DFT results

When In2Ga3As4Bi (space group I-4m2, No. 119) is calculated with PET-MAD-S 1.6 (machine-learned potential), the volume is 26.7 Å3/atom.
When phi-AgIn2 (space group I4/mcm, No. 140) (at p = 0.5 GPa) is calculated with HSE06 (remark: without LO-TO splitting), the highest optical phonon frequency at Γ is 179 cm^-1.
When Rb2LiIrCl6 (space group I4/m, No. 87) is calculated with HSE06, the E_f is -1.51 eV atom⁻¹.
When chalcopyrite ZnGeSb2 (+3% (001) biaxial strain, out-of-plane dimension fixed) is calculated with PET-OMAD-S (machine-learned potential), the lowest ω_opt(Γ) (< 0 if imaginary) is 60.13 cm^-1.
We ran PBEsol on CaCdF4 (space group Pmmn, No. 59) ((2+2) SL) and found that its orientationally averaged electronic relative permittivity εr,∞ is 2.592, its average κL at room temperature is 3.238 W/(m K), its Tr(κL)/3 at room temperature with zero isotopic mass variance is 3.244 W/(m K) and its long-wavelength index of refraction (isotropic average) is 1.610.
When Ag4Al (space group Cmmm) is calculated with HSE06, the B0 is 76 GPa.
We ran HSE06 on TaNbPt3 (space group Cmcm, No. 63) and found that its lowest ω_opt(Γ) (< 0 if imaginary) is 69.07 cm^-1.
We ran AM05 on cubic BaNbO3 and found that its volume is 13.7 Å3/atom. When BaNbO3 (Pm-3m) is measured, the volume is 13.18 Å³/atom (diffraction).